DFT (LDA) run on wurtzite ZnO (P63mc), (10-10) surface, 14.2 Å film finished: ionization energy = 6.24 eV [expt.: ionisation energy = 7.82 eV ((10-10) face)]
optB88-vdW run on NiCu5, (010) film, about 11 Å thick, with Ag for the outermost Cu finished: density of states within about 0.2 eV of the Fermi energy = 0.403 states/eV per atom
DFT (LDA) run on TaNbN2 (P-6m2) finished: calculated bandgap energy = 0.00 eV
PET-OMat-S (machine-learned potential) run on MnSiSb2 (#156) finished: wavenumber of the lowest-lying optical phonon at the Brillouin zone centre (negative if imaginary) = 21.01 cm⁻¹
DFT-PBEsol run on Hf2Ti3C5 (R-3m), W substituting for Ti (site 2 of 2), 11.1% W finished: density of states within about 0.4 eV of the Fermi energy = 0.216 states/eV per atom
DFT (r2SCAN) run on MgSiN2(11-20) (#156), 7.8 Å thick film finished: ionization energy = 4.99 eV
DFT (LDA) run on Zn2CdSb2P4 (#111), gallium incorporated on the cadmium sublattice (Ga_Cd), 1-in-4 replacement finished: density of states within about 0.4 eV of the Fermi energy = 0.244 states/eV per atom
DFT-PBEsol run on TaMo3 (#225) finished: atomic volume = 15.8 A^3/atom
DFT-PBE run on MgZn2O3 (#25), neutral oxygen vacancy (V_O) (site 2 of 4), 24-atom supercell, elemental reference states (remark: doubtful: it includes the strain energy of another functional's geometry) finished: formation energy = 3.79 eV
DFT-PBEsol run on ScTaO4 (#119) finished: atomic volume = 13.1 A^3/atom
optB88-vdW run on TaWS4 (#51), free-standing 2D crystal, number of layers: 2 finished: density of states within about 0.2 eV of the Fermi energy = 0.433 states/eV per atom
DFT-PBE run on A15 Cr3Si, neutral silicon antisite on the chromium site (Si_Cr), 32 atoms/cell finished: average displacement of first-nearest-neighbor atoms away from the defect site = 0.006 Å, max. displacement of host atoms = 0.023 Å
WC run on wurtzite ZnS (P63mc) finished: atomic volume = 19.6 A^3/atom [expt.: volume = 19.81 Å³/atom (diffraction)]
DFT-PBE run on Nb5MoN6 (#187), bismuth incorporated on the niobium sublattice (Bi_Nb) (site 3 of 3), doped with 20% bismuth finished: density of states within about 0.4 eV of the Fermi energy = 0.430 states/eV per atom
DFT (r2SCAN) run on rock salt CaSe(110) (#225), 6.2 Å thick film finished: electron affinity χ = 2.56 eV [expt.: CaSe (Fm-3m): electron affinity = 2.32 eV (temperature dependence of conductivity and thermionic emission)]
DFT (r2SCAN) run on Al2CO(11-20) (#160), 9.7 Å thick film finished: electron affinity χ = 4.52 eV